{"compound": "La3Au3As4", "space_group": "I-43d, cubic", "method": "r2SCAN", "mean atomic volume [A^3/atom]": 23.8}
{"compound": "titanyl chloride (TiOCl2)", "space_group": "P4/mmm, tetragonal", "method": "HSE06", "theoretical VBM–CBM gap [eV]": 2.40}
{"compound": "awaruite (Ni3Fe)", "experiment": "saturation moment per atom = 1.183 μB (magnetic induction)", "method": "AM05", "net magnetization [μB per atom]": 1.16}
{"compound": "TaVNb2S8", "system": "isolated sheet, isotropic in-plane strain of -2.4%", "method": "PBE", "net magnetization [μB per atom]": 0.08}